Calculations on Gd3Ir7Au2 in R-3m with PBE+U yield a largest local magnetic moment (spin contribution) of 6.900 μB.
With DFT (LDA), we obtain for CsCl-type MnV a mean Fermi speed of 5.340 10⁵ m/s, a G_VRH of 130.5 GPa, an E_Hill of 339.3 GPa, a C11 of 564.2 GPa, a C12 of 142.1 GPa and a C44 of 93.63 GPa.
Calculations on SbNbCl8 in C2/m, #12 with PBE+D3(BJ) yield a lattice constant a of 11.15 angstrom, a lattice constant b of 5.094 angstrom, a unit-cell edge length c of 10.56 angstrom, a crystallographic density Dx of 3.103 g/cc, an avg. NN distance rNN of 2.415 angstrom and a lattice parameter β (conventional cell) of 117.3 °.
With PET-MAD-S 1.6 (machine-learned potential), we obtain for Tl2ClBr in P4/mmm a min. optical phonon freq. at Γ (imag. as negative) of 14.24 cm^-1.
Calculations on β-Si3N4 in P63/m (+1.6% biaxial strain in the (0001) plane) with DFT-PBEsol yield a lattice constant a of 7.749 angstrom, a unit-cell edge length c of 2.893 angstrom, a crystallographic density Dx of 3.097 g/cc, an avg. NN distance rNN of 1.749 angstrom, a minimum distance from N to its nearest neighbors of 1.748 angstrom and a distance from N to its farthest first-shell neighbor of 1.761 angstrom. Experimentally, unstrained Si3N4 (β, P63/m) has a = 7.608, c = 2.911 Å and a density of 3200 kg/m³.
Calculations on LaYPt4Ge4 in P4mm with DFT-r2SCAN yield a D(EF) of 0.510 states/eV per atom.
With PET-OMat-S (machine-learned potential), we obtain for Sb2FeNiS2 in Pm, #6 a G_VRH of 31.38 GPa, an E_Hill of 83.27 GPa, a polycrystalline Poisson's ratio ν (Hill average) of 0.327, a longitudinal sound velocity vl (polycrystalline) of 4.294 km/s, an isotropic aggregate VS of 2.179 km/s and a Debye characteristic temperature from elastic data of 279.1 K.
With DFT-PBE, we obtain for NiNa2Cl4 in I4_1/amd, #141 (no spin) (remark: doubtful: it includes the strain energy of another functional's geometry) a ΔE relative to the ferromagnetic (FM) start of 596.7 meV per Ni atom.
Calculations on Ge7C in P3m1, #156 with DFT-r2SCAN yield a ΔEf of 0.35 eV per atom.
With DFT-PBE, we obtain for WP in P-6m2 a ΔEf of -0.41 eV per atom.
With SevenNet-l3i5 (machine-learned potential), we obtain for Li5In3O4 in P2, #3 a min. optical phonon freq. at Γ (imag. as negative) of -206.0 cm^-1.
With PBE0@PBE, we obtain for Ga4PAs3 in Amm2, #38 (+3% biaxial strain in the (001) plane) a calculated minimum direct energy gap of 1.735 eV. As measured, Ga4PAs3 (alloy, F-43m) has a band gap of 1.72 eV (film, photoluminescence).
Calculations on InLa3Si in Pm-3m, #221 with PET-OMat-S (machine-learned potential) yield a bulk modulus K of 33 GPa.
Calculations on Fe4MnB2P in I4/mcm, #140 (-1.5% biaxial strain in the (100) plane) with CHGNet 0.3.0 (machine-learned potential) yield an energy relative to the unstrained structure of 2.043 meV/atom and a ⟨σ∥⟩ (tension positive) of -2.090 GPa.
Calculations on CoSc3C4 in Immm, #71 (+2% biaxial strain in the (001) plane) with SCAN yield a N(E) within ~0.2 eV of EF of 0.366 states/eV per atom.
Calculations on scandium niobate (ScNbO4) in P-4m2, #115 with DFT-r2SCAN yield an atomic volume of 10.6 A^3/atom.